Within HSE06+D3, CdSbO2F (#11) (uniaxial strain ∥ [010]: -2%) is found to have an a-axis lattice constant of 5.456 angstrom, a length of lattice vector b of 3.852 angstrom, a lattice parameter c of 7.558 angstrom, a mass per unit volume of 6.024 g/cm³, an average distance from each atom to its closest neighbor of 2.066 angstrom and a shortest O–X distance (X in the first shell) of 1.962 angstrom.
GaSF (#156) (pressurized to 1 GPa) was studied in G0W0+BSE, where its refractive index at λ = 589 nm from the Bethe–Salpeter equation equals 2.083.
Within DFT-PBEsol, Fe6IrSi (#166) (remark: without LO-TO splitting) is found to have a maximum zone-center phonon frequency (no LO-TO splitting) of 335 cm-1.
Within DFT-r2SCAN, Co2Hf3Si4 (C2/m) is found to have a cell volume per atom of 14.8 Å³ per atom.
Co3Ni3Al5Ge (#35) was studied in DFT-r2SCAN, where its heat of formation equals -0.55 eV per atom.
MnAl6Sn2 (P-62m) was studied in DFT-r2SCAN, where its cell volume per atom equals 18.4 Å³ per atom.
NaNbWO6 (#113) (+0.5% (001) biaxial strain) was studied in DFT-r2SCAN (remark: doubtful), where its effective mass of electrons equals 0.90 m_e.
Mn5Al2 (#166) was studied in SevenNet-0 (machine-learned potential), where its cell volume per atom equals 11.9 Å³ per atom.
Co5Ni2 (#12) was studied in DFT-PBEsol, where its a-axis lattice constant equals 7.706 angstrom, its length of lattice vector b equals 3.484 angstrom, its lattice parameter c equals 5.466 angstrom, its mass per unit volume equals 9.427 g/cm³, its average distance from each atom to its closest neighbor equals 2.432 angstrom and its lattice angle β of the conventional cell equals 98.41 degrees.
Ti5MoCu2 (I4/mmm) was studied in EAM (force field) (remark: without LO-TO splitting), where its maximum zone-center phonon frequency (no LO-TO splitting) equals 285 cm-1.
Within PET-OMat-S (machine-learned potential), antifluorite K2SnCl6 (-1% (001) biaxial strain) is found to have a cell volume per atom of 29.6 Å³ per atom. As measured, unstrained K2SnCl6 (Fm-3m) has a volume of 27.64 Å³/atom (diffraction).
Within PET-OMat-S (machine-learned potential), Cd3Be2Se4Te (R3m) (+1% uniaxial strain along [0001]) is found to have a strain energy per atom of 0.646 meV atom⁻¹ and an axial stress under uniaxial loading (tensile positive) of 0.825 GPa.
Within PBEsol+DMFT, Ni5AlSe2 (I4/mmm) (+2.25% biaxial strain in the (001) plane, other dimensions held) is found to have a long-time d-shell moment in the paramagnet (maximum over sites) of 0.091 μB, a maximum instantaneous local moment of a d shell of 1.020 μB and a m*/m_band of 1.430.
Sr2LuSbO6 (#12) was studied in PBE0, where its threshold energy for strong absorption (10 per micrometer) equals 6.905 eV, its R at 589 nm equals 8.830 %, its n at 589 nm equals 1.846, its k (589 nm) equals 0.000, its n at 193 nm equals 2.259 and its k (193 nm) equals 0.056.
MnCu5P (#123) was studied in SCAN, where its magnetic moment per atom equals 0.66 μB per atom.
Within r2SCAN+D3(BJ), Ti2SiAsTe2 (#115) is found to have a heat of formation of -0.73 eV per atom.